First-principles data

With DFT (PBEsol), we obtain for intermetallic Mg₂Y₃Sc (No. 123) a volume of 27 Å³/atom.
Calculations on Sc2Ag2C (R-3m) with vdW-DF-cx (remark: doubtful: it includes the strain energy of another functional's geometry) yield a formation energy of -0.4 eV/atom.
With GFN1-xTB (tight binding), we obtain for Ag₂SeI₄ (No. 87) an electron effective mass of 0.57 m_e.
With HISS, we obtain for B2 PdCu (-0.5% biaxial strain parallel to (111)) a volume of 13 Å³/atom. Measurements on unstrained PdCu (Pm-3m) find a volume of 13.34 Å³/atom (diffraction).
Calculations on RbNaSe (P4/nmm) with r2SCAN meta-GGA yield a formation energy of -1.3 eV/atom.
Calculations on SrCaHgP₂ (strontium calcium mercury phosphide) (No. 36) with PET-MAD-S 1.6 (machine-learned potential) yield a shear modulus (Hill average) of 28.34 GPa, a Young's modulus (Hill average) of 71.24 GPa, a Poisson's ratio (Hill average) of 0.257, a longitudinal speed of sound in a polycrystal of 4.067 km/s, a transverse speed of sound in a polycrystal of 2.327 km/s and an elastic Debye temperature of 264.1 K.
With r2SCAN meta-GGA, we obtain for Si2CGe (P3m1) a lattice constant a of 3.459 Å, a lattice constant c of 17.64 Å, a density of 3.838 g/cm³ and a mean distance to the nearest neighbour of 2.052 Å.
With r2SCAN meta-GGA, we obtain for ordered Ba₀.₅Sr₀.₅ (No. 59) a density of states within about 0.2 eV of the Fermi level of 1.433 states/eV per atom, a mean Fermi velocity of 2.099 10⁵ m/s, a Drude plasma energy (mean over directions) of 1.747 eV and a resistivity times mean free path, ρλ (mean over directions) of 40.97 10⁻¹⁶ Ω m².
Calculations on intermetallic LiTiPdGa (No. 216) with TPSS yield a formation energy of -0.6 eV/atom.
With DFT (PBEsol), we obtain for Ta6NiPt3 (Amm2) (+1.5% biaxial strain in the (100) plane, other dimensions held) (remark: without LO-TO splitting) a highest zone-center phonon of 175 cm-1.
Calculations on Hg3ZnSeTe3 (Pmm2) (+1.6% biaxial strain in the (001) plane) with r2SCAN meta-GGA (remark: without LO-TO splitting) yield a highest zone-center phonon of 174 cm-1.
With r2SCAN meta-GGA, we obtain for intermetallic Co₂PdPt₅ (No. 139) a density of 17.24 g/cm³, a mean distance to the nearest neighbour of 2.733 Å, a lattice constant a of 5.465 Å, a lattice constant c of 7.736 Å, a mean distance from Pt to its 12 nearest neighbours of 2.733 Å and a mean distance from Pd to its 12 nearest neighbours of 2.733 Å.